First-principles data

compound, symmetry, system, functional, remark, result, lab value
In1 S2 Sc1, R-3m, -0.5% biaxial strain in the (0001) plane, HSE06, -, atomic volume 23 Å³/atom, -
Ca2 F6 Mg1, P-31m, -, HSE06, -, calculated E_g 9.0 eV, -
Mg2STe, R-3m, -, HSE06, -, calculated minimum direct energy gap 1.810 eV, -
Fe2 La1 Si2, I4/mmm, -, optB86b-vdW, -, density of states within about 0.2 eV of the Fermi energy 0.687 states/eV per atom, -
Hf3 Se1, Cmcm, -, LDA, -, density of states within about 0.2 eV of the Fermi energy 0.622 states/eV per atom, -
Pt1 Rh1 Y1, Imma, on the lattice of LaRhPt, PBEsol, -, density of states within about 0.2 eV of the Fermi energy 0.880 states/eV per atom; unscreened plasma energy averaged over polarisation directions 3.998 eV; orientationally averaged ρλ figure of merit 11.94 10⁻¹⁶ Ω m², -
C1 N3 Nb2 Zr2, Cmmm, -, PBEsol+DMFT, -, maximum long-time d-shell magnetic moment in the paramagnetic phase 0.099 μ_B; maximum short-time (τ = 0) d-shell moment 1.617 μ_B; quasiparticle mass enhancement 1/Z 1.079, -
ordered Cd0.75Hg0.25S0.25Se0.5Te0.25, Cm, -, Stillinger-Weber (force field), -, S-wave velocity of the polycrystalline material 2.064 km s⁻¹; Debye temperature (elastic) 224.4 K, -
In4 Te3, R-3m, -, r2SCAN+SOC, -, atomic volume 31 Å³/atom, In4 Te3 (Pnnm): volume 31.62 Å³/atom (diffraction)
ordered SrZr0.5Ti0.5O3, C2/m, -, MACE-MPA-0+D3(BJ) (machine-learned potential), -, VRH shear modulus G 73.53 GPa; E_Hill 192.1 GPa; Voigt-Reuss-Hill Poisson ratio ν_VRH 0.306; longitudinal wave velocity of the polycrystalline aggregate 7.107 km s⁻¹; S-wave velocity of the polycrystalline material 3.755 km s⁻¹; Debye temperature (elastic) 530.6 K, -
Mn2FeSi, P4/mmm, -, PBEsol, -, density of states within about 0.2 eV of the Fermi energy 0.929 states/eV per atom; mean Fermi velocity ⟨v_F⟩ 2.762 10⁵ m/s; DOS spin polarization near E_F -14.11 %; VRH shear modulus G 125.2 GPa; E_Hill 323.1 GPa; elastic stiffness coefficient c11 430.5 GPa, -
Al2 Ca1 Si2, P4/nmm, -, PET-OMat-S (machine-learned potential), -, wavenumber of the lowest-lying optical phonon at the Brillouin zone centre (negative if imaginary) 70.03 cm^-1, -
Hf1 Y1 Zn2, P4/mmm, -, LDA, -, atomic volume 19 Å³/atom, -
Ba1 Bi1 O6 Sr1 Ta1, Cm, -, PBEsol, doubtful: the cell and its end members may not have kept one structure, alloy formation enthalpy from the C2/m parent compounds Ba2BiTaO6 and Sr2BiTaO6 4.301 meV/atom, -
Cs2AgTaSe4, Fddd, -, PBEsol, -, formation energy from the elements -0.9 eV per atom, -
ZrNbSi2O7, C2, -, r²SCAN, "doubtful: a missing or small moment may come from starting with too little spin, or none", formation energy from the elements -2.9 eV per atom, -
Br3 Cs1 Ga1, C2/m, -, PET-OMat-S (machine-learned potential), -, VRH shear modulus G 2.30 GPa; E_Hill 6.04 GPa; Voigt-Reuss-Hill Poisson ratio ν_VRH 0.312; longitudinal wave velocity of the polycrystalline aggregate 1.577 km s⁻¹; S-wave velocity of the polycrystalline material 0.824 km s⁻¹; Debye temperature (elastic) 78.12 K, -
Hg1 Li2 Se4 Si1, I-42m, -, PET-OMAD-S+D3(BJ) (machine-learned potential), -, VRH shear modulus G 13.45 GPa; E_Hill 36.52 GPa; elastic stiffness coefficient c11 60.47 GPa; elastic stiffness coefficient c12 43.28 GPa; elastic stiffness coefficient c13 33.14 GPa; elastic stiffness coefficient c33 49.73 GPa, -
Ca1 O6 Se1 Sn1, P312, -, r2SCAN+rVV10, -, atomic volume 12 Å³/atom, -
Al2 Ga3 N6 Sc1, P-4m2, -, WC, -, calculated E_g 2.3 eV, -
Al1 Ir1 Li1 Ta1, F-43m, +3% biaxial strain in the (001) plane, r2SCAN+D3(BJ), without LO-TO splitting, highest optical phonon frequency at Γ 458 cm^-1, -
Al1 B2 P4 Sb1, Pm, -, r²SCAN, -, D_calc 3.654 g cm⁻³; mean distance to the closest neighbouring atom 2.106 Å; unit-cell edge length a 5.950 Å; lattice parameter b 3.477 Å; length of lattice vector c 6.969 Å; lattice angle β of the conventional cell 112.0 °, -
CoRh3Si8, P422, -, r²SCAN, -, formation energy from the elements -0.3 eV per atom, -
La2 P1 Te1, R-3m, -, r²SCAN, -, wavenumber of the lowest-lying optical phonon at the Brillouin zone centre (negative if imaginary) 98.61 cm^-1; basal-plane ρ_e-ph at 300 K 26.62 μΩ·cm; phonon contribution to the c-axis resistivity at 300 K 50.13 μΩ·cm; λ_e-ph 0.282; electron mean free path at 300 K 7.714 nm, -